formula, space group, system, functional, remark, result, expt.
2H-SiGe, -, -, GFN1-xTB (tight binding), -, Voigt–Reuss–Hill shear modulus 37.78 GPa; Young's modulus E in the Hill approximation 97.18 GPa; energy difference ΔE with respect to the R-3m phase 31.42 meV per atom, -
PbGe2S3, P-3m1, -, PBE, -, Voigt–Reuss–Hill shear modulus 40.61 GPa; Young's modulus E in the Hill approximation 99.02 GPa; elastic modulus C11 107.4 GPa; elastic modulus C12 24.22 GPa; elastic modulus C13 41.24 GPa; elastic modulus C33 101.3 GPa, -
PbHfO3 (lead hafnate), Pm-3m, with the lattice vectors of PbTiO3, PBE, -, Voigt–Reuss–Hill shear modulus 120.5 GPa; Young's modulus E in the Hill approximation 319.6 GPa; elastic modulus C11 604.8 GPa; elastic modulus C12 155.1 GPa; elastic modulus C44 77.30 GPa, -
2H-silicon carbide, -, -, GFN1-xTB (tight binding), -, Voigt–Reuss–Hill shear modulus 132.9 GPa; Young's modulus E in the Hill approximation 327.2 GPa; elastic modulus C11 396.5 GPa; elastic modulus C12 121.8 GPa; elastic modulus C13 80.00 GPa; elastic modulus C33 469.4 GPa, "SiC (6H, P63mc): Young's modulus = 448 GPa; SiC (phase not stated): shear modulus = 174 GPa (ceramic, reaction bonded, density 3210 kg/m3)"
Cd2SeTe, R3m, -, PBEsol, -, Voigt–Reuss–Hill shear modulus 14.54 GPa; Young's modulus E in the Hill approximation 39.45 GPa; energy difference ΔE with respect to the P-4m2 phase 3.80 meV per atom, -
Cu6PAs, P4/mmm, -, PET-OMAD-S (machine-learned potential), -, Voigt–Reuss–Hill shear modulus 37.62 GPa; Young's modulus E in the Hill approximation 103.4 GPa; elastic modulus C11 189.3 GPa; elastic modulus C12 107.0 GPa; elastic modulus C13 111.3 GPa; elastic modulus C33 195.9 GPa, -
Si3C2Ge, P3m1, -, PET-MAD-S 1.6 (machine-learned potential), -, Voigt–Reuss–Hill shear modulus 80.57 GPa; Young's modulus E in the Hill approximation 204.6 GPa; elastic modulus C11 238.8 GPa; elastic modulus C12 60.58 GPa; elastic modulus C13 113.2 GPa; elastic modulus C33 313.4 GPa, -
IrTiSi2, Pmn2_1, -, PET-OMat-S (machine-learned potential), -, Voigt–Reuss–Hill shear modulus 63.41 GPa; Young's modulus E in the Hill approximation 168.3 GPa, -
WMoN2, P-3m1, -, PET-OMat-S (machine-learned potential), -, Voigt–Reuss–Hill shear modulus 222.2 GPa; Young's modulus E in the Hill approximation 550.5 GPa; elastic modulus C11 569.4 GPa; elastic modulus C12 225.0 GPa; elastic modulus C13 212.5 GPa; elastic modulus C33 736.8 GPa, -
Cs2GeCl3I3, R3m, -, SevenNet-l3i5+D3(BJ) (machine-learned potential), -, Voigt–Reuss–Hill shear modulus 4.83 GPa; Young's modulus E in the Hill approximation 12.89 GPa; elastic modulus C11 22.02 GPa; elastic modulus C12 11.16 GPa; elastic modulus C13 7.72 GPa; elastic modulus C33 20.65 GPa, -
PtPdNi2Ge4, Pm, -, SevenNet-l3i5 (machine-learned potential), -, Voigt–Reuss–Hill shear modulus 35.46 GPa; Young's modulus E in the Hill approximation 98.11 GPa; ν (Hill average) 0.384; polycrystalline P-wave velocity 4.392 km/s; transverse elastic wave velocity in the polycrystal 1.909 km/s; Debye characteristic temperature from elastic data 259.5 K, -
Pb5S2Se3, C2/m, -, MACE-MPA-0 (machine-learned potential), -, Voigt–Reuss–Hill shear modulus 22.48 GPa; Young's modulus E in the Hill approximation 57.94 GPa; ν (Hill average) 0.288; polycrystalline P-wave velocity 3.145 km/s; transverse elastic wave velocity in the polycrystal 1.715 km/s; Debye characteristic temperature from elastic data 185.3 K, -
Fe2GaAs, P2_1, -, MACE-MPA-0 (machine-learned potential), -, Voigt–Reuss–Hill shear modulus 58.42 GPa; Young's modulus E in the Hill approximation 149.8 GPa; ν (Hill average) 0.282; polycrystalline P-wave velocity 4.827 km/s; transverse elastic wave velocity in the polycrystal 2.658 km/s; Debye characteristic temperature from elastic data 376.4 K, -
Na3Bi, Fm-3m, -, PBEsol, doubtful, Voigt–Reuss–Hill shear modulus 9.64 GPa; Young's modulus E in the Hill approximation 24.97 GPa; elastic modulus C11 23.78 GPa; elastic modulus C12 18.64 GPa; elastic modulus C44 21.34 GPa; ν (Hill average) 0.295, -
GaInAsSb, R3m, -, MACE-MPA-0 (machine-learned potential), -, Voigt–Reuss–Hill shear modulus 22.28 GPa; Young's modulus E in the Hill approximation 57.81 GPa; elastic modulus C11 83.87 GPa; elastic modulus C12 32.62 GPa; elastic modulus C13 26.07 GPa; elastic modulus C33 90.90 GPa, -
Al4P2AsSb, R3m, -, PET-OMat-S (machine-learned potential), -, Voigt–Reuss–Hill shear modulus 36.17 GPa; Young's modulus E in the Hill approximation 91.68 GPa; elastic modulus C11 115.8 GPa; elastic modulus C12 38.61 GPa; elastic modulus C13 36.61 GPa; elastic modulus C33 137.1 GPa, -
Zn2SeTe, P3m1, -, Stillinger-Weber (force field), -, Voigt–Reuss–Hill shear modulus 32.69 GPa; Young's modulus E in the Hill approximation 86.06 GPa; elastic modulus C11 132.2 GPa; elastic modulus C12 63.21 GPa; elastic modulus C13 49.13 GPa; elastic modulus C33 118.7 GPa, -
Ca3Li3SbPAs, P-6, -, MACE-MPA-0 (machine-learned potential), -, Voigt–Reuss–Hill shear modulus 32.23 GPa; Young's modulus E in the Hill approximation 77.55 GPa; elastic modulus C11 76.72 GPa; elastic modulus C12 19.57 GPa; elastic modulus C13 27.25 GPa; elastic modulus C33 93.61 GPa, -
CdHgTe2, R3m, -, Stillinger-Weber (force field), -, Voigt–Reuss–Hill shear modulus 17.08 GPa; Young's modulus E in the Hill approximation 45.18 GPa; elastic modulus C11 67.40 GPa; elastic modulus C12 31.20 GPa; elastic modulus C13 28.84 GPa; elastic modulus C33 69.62 GPa, -
cubic Laves phase CaAl2, -, -, PET-OMAD-S (machine-learned potential), -, Voigt–Reuss–Hill shear modulus 36.46 GPa; Young's modulus E in the Hill approximation 89.39 GPa; elastic modulus C11 103.8 GPa; elastic modulus C12 29.62 GPa; elastic modulus C44 36.07 GPa; ν (Hill average) 0.226, "Young's modulus = 85.5 GPa (nanoindentation), C11 = 97 GPa"
Al4Te2SeS, P3m1, -, MACE-MPA-0+D3(BJ) (machine-learned potential), -, Voigt–Reuss–Hill shear modulus 15.19 GPa; Young's modulus E in the Hill approximation 38.52 GPa; elastic modulus C11 67.11 GPa; elastic modulus C12 24.60 GPa; elastic modulus C13 12.23 GPa; elastic modulus C33 34.58 GPa, -
In2AlNAs2, Cm, -, PET-OMAD-S (machine-learned potential), -, Voigt–Reuss–Hill shear modulus 34.67 GPa; Young's modulus E in the Hill approximation 90.34 GPa; ν (Hill average) 0.303; calculated Vickers hardness (empirical relation) 5.235 GPa; polycrystalline P-wave velocity 4.743 km/s; transverse elastic wave velocity in the polycrystal 2.522 km/s, -
PbSiGe2, P-4m2, -, PET-OMat-S (machine-learned potential), -, Voigt–Reuss–Hill shear modulus 24.74 GPa; Young's modulus E in the Hill approximation 63.42 GPa; elastic modulus C11 83.65 GPa; elastic modulus C12 28.89 GPa; elastic modulus C13 35.56 GPa; elastic modulus C33 69.24 GPa, -
Ge3Hf3N8, P-6, -, PET-OMat-S (machine-learned potential), -, Voigt–Reuss–Hill shear modulus 34.94 GPa; Young's modulus E in the Hill approximation 96.83 GPa; elastic modulus C11 189.7 GPa; elastic modulus C12 130.0 GPa; elastic modulus C13 92.80 GPa; elastic modulus C33 261.9 GPa, -